First-principles data

an optimally tuned hybrid with spin-orbit coupling predicts that KH3Se2O6 (Pbcn) (on the r2SCAN+rVV10 structure) has a computed direct gap E_g^dir of 7.58 eV. Experiment gives it an optical gap of 4.88 eV (single crystal, 293 K, optical absorption edge).

rev-vdW-DF2 predicts that L12 FePd3 has an E_f of -0.1 eV per atom. Experimentally, FePd3 (Pm-3m) has a formation enthalpy of -63.99 kJ/mol (high-temperature direct synthesis calorimetry).

r2SCAN+D4 predicts that orthorhombic EuZnGeS4 (Fddd, No. 70) has a computed band gap of 0.0 eV. Measurements on EuZnGeS4 (orthorhombic, Fdd2) find a band gap of 2.26 eV (single crystal).

PBE+D3 gives FeB-type YNi a cell length a of 6.975 angstrom, a cell parameter along the b axis of 4.155 angstrom and a unit cell dimension c of 5.376 angstrom. Measurements on it find a = 7.156, b = 4.124, c = 5.515 Å (diffraction, on the paper's own axes).

revPBE predicts that inverse spinel copper(II) ferrite (Imma, No. 74) has a magnetic moment per atom of 0.1 μB/atom. As measured, CuFe2O4 (inverse spinel) has a saturation moment per atom of 0.186 μB (0 K).

DFT (LDA) predicts that orthorhombic Dy4GaSbS9 (Aea2, No. 41) has a cell length a of 13.225 angstrom, a cell parameter along the b axis of 13.471 angstrom and a unit cell dimension c of 13.747 angstrom. Measurements on Dy4GaSbS9 (Aea2) find a = 13.476, b = 13.81, c = 14.011 Å (293 K, diffraction, on the paper's own axes).

HSE06+D3 gives c-indium sesquioxide a high-frequency dielectric constant of 3.98. When it is measured, the electronic permittivity is 4.08 (single crystal).

DFT-r2SCAN gives Y3Sc2Al3O12 garnet a cohesive energy of 6.97 eV per atom.

BEEF-vdW predicts that Heusler Ni2TiGa (Fm-3m, No. 225) has a cell length a of 5.919 angstrom. Experimentally, it has a = 5.88 Å (diffraction).

AM05 gives cubic zinc(II) sulfide a bulk modulus B_0 of 76 GPa. Experiment gives it a bulk modulus of 76.9 GPa (sphalerite).

HSE06+D3 predicts that Zn2PN3 (Cmc21) has a mean atomic volume of 10 Å3/atom.

DFT-r2SCAN gives cubic pyrochlore Cd2Re2O7 a mean atomic volume of 12 Å3/atom. As measured, it has a volume of 12.13 Å³/atom (diffraction).

PBEsol, Reuss's bound at 300 K, on the crystal relaxed again in that gives Al2W3O12 (Pbcn) a bulk modulus B_0 of 56 GPa.

rVV10 predicts that monoclinic Tl2Hg3Te4 (C2/c, No. 15) has a computed direct gap E_g^dir of 0.44 eV. In the lab, Tl2Hg3Te4 (C2/c) shows an optical gap of 0.9 eV (at an unstated temperature).

r2SCAN0 gives CoP3 (Im-3) a computed band gap of 0.8 eV. In the lab, CoP3 (Im-3) shows a band gap of 0.43 eV (skutterudite, 298 K).

DFT-PBEsol gives cubic Ba4Au3Ge20 (Pm-3n, No. 223) a mean atomic volume of 23 Å3/atom. Measurements on it find a volume of 23.32 Å³/atom (diffraction).